First-principles data

compound & symmetry & system & method & result & experimental value \\
\hline
Cr4MnFeB4 & P4/m & - & DFT-LDA & N(E) within ~0.2 eV of EF 0.904 states/eV per atom; spin polarization around the Fermi energy -4.96 %; highest spin moment of any atom 1.303 μ_B & - \\
A15 Cr3Si & - & strained +6.75% in shear between [110] and [001] & DFT (PBE) & N(E) within ~0.2 eV of EF 0.691 states/eV per atom & - \\
trigonal MoP4ReTa2 & P3m1 & - & DFT-LDA & N(E) within ~0.2 eV of EF 0.421 states/eV per atom & - \\
tetragonal AuIn3 & P4/mmm & - & DFT (PBE) & N(E) within ~0.2 eV of EF 0.418 states/eV per atom; mean carrier speed at the Fermi energy 9.702 10⁵ m/s; isotropic shear modulus μ (Hill approximation) 5.56 GPa; Young's modulus E in the Hill approximation 15.89 GPa; elastic tensor component C11 48.52 GPa; elastic tensor component C12 35.87 GPa & - \\
cubic Nb3Sn & Pm-3m & - & rSCAN & N(E) within ~0.2 eV of EF 0.951 states/eV per atom & - \\
CuInO2 & R3m & - & r2SCAN meta-GGA & N(E) within ~0.2 eV of EF 0.352 states/eV per atom; mean carrier speed at the Fermi energy 1.855 10⁵ m/s & - \\
rhombohedral CNVW & R3m & -2% strain applied along the [0001] axis & LAK & N(E) within ~0.2 eV of EF 0.428 states/eV per atom; mean carrier speed at the Fermi energy 4.568 10⁵ m/s & - \\
CsCl-type AlFe & - & - & DFT (PBE) & N(E) within ~0.2 eV of EF 1.098 states/eV per atom; mean carrier speed at the Fermi energy 3.074 10⁵ m/s; spin polarization around the Fermi energy -78.05 %; highest spin moment of any atom 0.814 μ_B & ordered moment = 0 μB (for Fe) \\
orthorhombic Cu2GeTe3 & Imm2 & (100) plane strained biaxially by +2% & DFT (PBEsol) & N(E) within ~0.2 eV of EF 0.198 states/eV per atom; E_strained − E_unstrained 5.378 meV/atom; mean in-plane normal stress in the tension-positive convention 1.667 GPa & - \\
monoclinic Ag8CsY & C2/m & keeping the CsYZn8 lattice & r2SCAN meta-GGA & N(E) within ~0.2 eV of EF 0.391 states/eV per atom & - \\
orthorhombic C2Ge2HfSi3 & Cmm2 & - & DFT (PBEsol) & N(E) within ~0.2 eV of EF 0.264 states/eV per atom & - \\
YAsTeSe & R3m & - & r²SCAN+rVV10 & N(E) within ~0.2 eV of EF 0.335 states/eV per atom; mean carrier speed at the Fermi energy 4.161 10⁵ m/s & - \\